Calculated properties

r2SCAN predicts that PtCaP (#187) has a formation energy of -1.27 eV/atom.
r2SCAN gives InN (F-43m) a shear modulus (Hill average) of 55.20 GPa, a Young's modulus (Hill average) of 146.3 GPa, an elastic constant C11 of 178.4 GPa, an elastic constant C12 of 120.2 GPa, an elastic constant C44 of 84.55 GPa and a highest zone-centre vibration of the computed cell of 573.8 cm⁻¹.
r2SCAN predicts that Al₅GaPAs₅ (#156) (+1.2% biaxial strain in the (0001) plane) has a static dielectric constant of 10.7.
HSE06 predicts that ordered Mg₀.₂₅Zn₀.₇₅S (#38) has a computed band gap of 3.52 eV. In the lab, Mg0.25Zn0.75S (alloy, P63mc) shows a band gap of 3.95 eV (film, 300 K, optical transmission).
DD-RSH-CAM predicts that ordered Rb₂Se₀.₅Te₀.₅ (#166) (-1.2% biaxial strain in the (11-20) plane) has a computed band gap of 3.77 eV.
LDA predicts that BaMgTe2 (R-3m) has a bulk modulus of 43 GPa.
PET-OMat-S (machine-learned potential) gives L12 CrPd3 (Pm-3m) (-0.5% uniaxial strain along [001]) a volume of 14.8 Å³/atom.
r2SCAN predicts that Mg₂Ba₂P₂O (#139) has a volume of 22.5 Å³/atom.
HISS gives MgCr2SnO6 (R3) a computed band gap of 5.58 eV.
HSE12+SOC predicts that NbHfLaO₆ (#163) (+0.5% biaxial strain in the (0001) plane) has a computed band gap of 5.85 eV.
PBEsol gives B2 CoAl (Pm-3m) (+3% biaxial strain in the (111) plane) a density of states within about 0.2 eV of the Fermi level of 0.544 states/eV per atom, a mean Fermi velocity of 2.878 10⁵ m/s, an energy relative to the unstrained cell of 26.58 meV/atom and a mean in-plane stress, positive in tension of 11.90 GPa.
LDA gives ordered Cd₀.₂₅Hg₀.₅Mg₀.₂₅Te (#82) a lowest optical phonon at the zone centre (negative if imaginary) of 21.08 cm⁻¹.
OFR2 gives NbTaSr₂O₇ (#8) (-3% biaxial strain in the (001) plane) a computed band gap of 4.27 eV.
LDA predicts that Bi₂S₂Se (#71) (remark: doubtful) has a hole mass (harmonic mean over directions) of 0.189 m_e.
PET-OMat-S+D3(BJ) (machine-learned potential) predicts that ordered AlSb₀.₅As₀.₅ (#115) has an energy of mixing from AlAs and AlSb in the F-43m structure of 29.21 meV/atom.
vdW-DF3-opt1 gives AgPN₂ (#122) a formation energy of -0.19 eV/atom.